Calculated properties

We ran PBE on GaHSiSr (P3m1) and found that its theoretical smallest direct gap is 1.095 eV.

When AuNi<sub>3</sub>PtZn<sub>3</sub> (P-4m2) is calculated with PBE, the volume is 13.4 Å³ per atom.

We ran PBE on Ge<sub>3</sub>O<sub>8</sub>Pb<sub>5</sub> (Imm2) and found that its mean electron effective mass is 0.35 electron masses.

We ran PET-MAD-S 1.6 (machine-learned potential) on CN<sub>3</sub>Ti<sub>8</sub> (P2/m) (uniaxial ε_[010] = +4.5%, ε<sub>⊥</sub> = 0) and found that its energy relative to the unstrained cell is 28.28 meV/atom and its uniaxial stress, positive in tension is 15.35 GPa.

We ran PBE on B<sub>4</sub>Co<sub>2</sub>FeNi (Pm) (uniaxial ε_[010] = +2%, ε<sub>⊥</sub> = 0) (remark: doubtful) and found that its density of states within about 0.2 eV of the Fermi level is 0.206 states/eV per atom.

When CoFe<sub>2</sub>MnNi<sub>8</sub> (C2/m) is calculated with PBEsol, the density of states within about 0.4 eV of the Fermi level is 0.865 states/eV per atom, the spin polarisation near the Fermi level is -41.36 % and the largest spin moment on one atom is 3.086 μB.

We ran r2SCAN on PbCdSe2 (R-3m) (+1.5% biaxial strain in the (0001) plane) and found that its hole mass (harmonic mean over directions) is 0.374 m_e, its energy relative to the unstrained cell is 3.211 meV/atom and its mean in-plane stress, positive in tension is 1.298 GPa.

We ran PBEsol on L12 TaCo3 (Pm-3m) and found that its density of states within about 0.2 eV of the Fermi level is 0.990 states/eV per atom, its mean Fermi velocity is 2.520 10⁵ m/s, its Drude plasma energy (mean over directions) is 4.431 eV and its resistivity times mean free path, ρλ (mean over directions) is 9.336 10⁻¹⁶ Ω m².

We ran SevenNet-l3i5 (machine-learned potential) on HfTaC2 (P4/mmm) and found that its bulk modulus is 288 GPa.

We ran PBEsol on BrCs<sub>2</sub>F<sub>6</sub>S (Fm-3m) and found that its volume is 21.2 Å³ per atom.

We ran PBE on C<sub>7</sub>Sn (P-43m) and found that its elastic constant C44 is 204.4 GPa, its Poisson's ratio (Hill average) is 0.206, its Vickers hardness (empirical estimate) is 29.19 GPa, its longitudinal speed of sound in a polycrystal is 10.06 km/s, its transverse speed of sound in a polycrystal is 6.118 km/s and its elastic Debye temperature is 999.9 K.

When O<sub>9</sub>Pb<sub>3</sub>Ti<sub>2</sub>Zr (P4mm) is calculated with optB88-vdW, the mean electron effective mass is 0.84 electron masses.

We ran WC on NbWV2O8 (Cmm2) and found that its theoretical band gap is 0.00 eV.

When LuPdZnAl (F-43m) is calculated with PBE, the density is 8.857 g/cm³, the mean distance to the nearest neighbour is 2.834 Å, the lattice constant a is 6.544 Å and the mean distance from the Lu site to its 8 nearest neighbours is 2.834 Å.

When ordered Hf<sub>0.25</sub>Zr<sub>0.75</sub>S<sub>2</sub> (P-4m2) is calculated with PBE, the mean electron effective mass is 0.20 electron masses.

When BaFe<sub>2</sub>O<sub>6</sub>Sn (P4/mmm) is calculated with PET-OMat-S (machine-learned potential), the volume is 12.3 Å³ per atom.

We ran r2SCAN on BiIn<sub>2</sub>LaO<sub>6</sub> (R32) and found that its hole mass (harmonic mean over directions) is 2.076 m_e.

We ran PBE on KLaMn<sub>2</sub>O<sub>6</sub> (P4/mmm) (AFM, alternating (001) planes) and found that its largest spin moment on one atom is 2.693 μB.

We ran PBEsol on a sheet of GeSc2Te4 and found that its hole mass (harmonic mean over directions) is 0.257 m_e.

When Ca4AsBiO (I4mm) is calculated with LDA, the volume is 23.5 Å³ per atom.

When ordered NbS<sub>1.5</sub>Se<sub>0.5</sub> (P3m1) is calculated with r2SCAN+D3(BJ), the theoretical band gap is 0.00 eV.

We ran revPBE+D3(BJ) on ordered Ga<sub>0.8</sub>Al<sub>0.2</sub>P (Imm2) (-2.4% equibiaxial strain in (001)) (remark: doubtful: differences from other cells or methods may come from unequal k-meshes, smearings or other settings) and found that its mean electron effective mass is 0.32 electron masses.

When Si2CGe (P3m1) (-3.6% uniaxial strain along [0001], other dimensions held) is calculated with LAK, the density of states within about 0.2 eV of the Fermi level is 0.111 states/eV per atom, the energy relative to the unstrained cell is 22.19 meV/atom and the uniaxial stress, positive in tension is -12.94 GPa.

We ran revPBE on cubic LaFeO3 (Pm-3m) (at 2 GPa) and found that its density of states within about 0.2 eV of the Fermi level is 0.452 states/eV per atom, its spin polarisation near the Fermi level is -52.62 % and its largest spin moment on one atom is 2.595 μB. In the lab, LaFeO3 (Pnma) at ambient pressure shows an ordered moment of 4.65 μB (for Fe, 43 K, neutron powder diffraction).